First-principles data

Mg$_4$SnPbP$_4$ (I$\bar{4}$2m) by PBE -> volumetric mass density 4.150 g/cm3, mean nearest-neighbour distance 2.706 Å, lattice parameter a 5.334 Å, c 15.38 Å, average distance from Pb to its 4 nearest neighbors 2.951 Å, average distance from Sn to its 4 nearest neighbors 2.892 Å
RuPt (P$\bar{6}$m2), (11$\bar{2}$0) surface, 8.2 Å thick film by r2SCAN -> surface energy per unit area 2.45 J m-2
CdS (P63/mmc), (10-10) surface, 13.2 Å film by r2SCAN -> surface energy per unit area 0.59 J m-2
InGaNAs (P3m1), (11$\bar{2}$0) surface, 3.7 Å thick film by revPBE+D3(BJ) -> IP 5.04 eV
GaAs, (110) surface, 8.0 Å thick film by PET-OMat-S (machine-learned potential) -> surface energy per unit area 0.55 J m-2 [experiment: surface energy = 0.86 J/m² (zinc-blende, (110) face)]
Be$_5$Fe$_2$Al$_4$ (C2/m), Zn atom occupying a Be lattice site (site 3 of 3), site fraction 1/15 by PBE -> N(E) within ~0.4 eV of E$_F$ 0.379 states/eV per atom
Pb$_2$HfSnO$_6$ (Amm2) by PBE -> volume per atom 14.4 A^3/atom
Ga$_3$AlAs$_4$ (P3m1), (11$\bar{2}$0) surface, 4.0 Å thick film by PBEsol -> E$_{vac}$ − E$_{CBM}$ 3.79 eV
FeB-type TiSi (Pnma) by r2SCAN -> volume per atom 14.7 A^3/atom
SiP, 2D slab by revPBE -> IP 5.67 eV
SiMoN$_2$ (P3m1), neutral Mo-site vacancy, supercell size: 36 atoms, reference: pure elements by MACE-MPA-0 (machine-learned potential) -> defect formation energy 1.71 eV
C15 ZrMo$_2$ (Fd$\bar{3}$m) by PBE -> N(E) within ~0.4 eV of E$_F$ 0.619 states/eV per atom
ZrTa$_2$C$_3$ (Immm) by SevenNet-l3i5 (machine-learned potential) -> enthalpy of formation -0.74 eV per atom
ferroelectric orthorhombic ZrO$_2$, (100) surface, 10.6 Å thick film by HSE06@PBE -> E$_{vac}$ − E$_{CBM}$ 2.70 eV [experiment: ZrO2 (phase not stated): electron affinity = 2.5 eV]
Pt3TeSSe4 (Cm), neutral S-on-Se antisite (site 4 of 4), 27-atom cell by GFN1-xTB (tight binding) -> N(E) within ~0.4 eV of E$_F$ 0.187 states/eV per atom
PtNiGeSi (P4mm), (110) surface, 9.4 Å thick film by PBEsol -> work function 4.82 eV
CsCl-type CsI (Pm-3m), neutral I interstitial, 32-atom cell, Cs-rich by PET-OMat-S (machine-learned potential) -> defect formation energy 4.10 eV
InGaSeTe (R3m), sheet, 1 layer by r2SCAN+D3(BJ) -> hole conductivity effective mass (directional harmonic mean) 2.971 mₑ
HfSiC$_2$ (R3m), neutral Si-on-Hf antisite defect, supercell size: 28 atoms, reference: pure elements by r2SCAN -> defect formation energy 0.35 eV
In (I$\bar{4}$3d), (001) surface, 5.6 Å thick film by PBEsol -> work function 4.01 eV [experiment: In (I4/mmm): work function = 4.12 eV]
stolzite (PbWO$_4$) by PBE -> volume per atom 15.7 A^3/atom [experiment: volume = 14.99 Å³/atom (290 K, diffraction)]
InGaTe$_2$ (R$\bar{3}$m), (11$\bar{2}$0) surface, 6.4 Å thick film by r2SCAN -> work function 4.51 eV
TiO, (10-11) film, about 7 Å thick, with N for the outermost O by r2SCAN -> magnetic moment 0.07 Bohr magnetons per atom
HfNbCrN$_3$ (P3m1), (11$\bar{2}$0) surface, 6.3 Å thick film by PBE (remark: doubtful) -> N(E) within ~0.2 eV of E$_F$ 0.724 states/eV per atom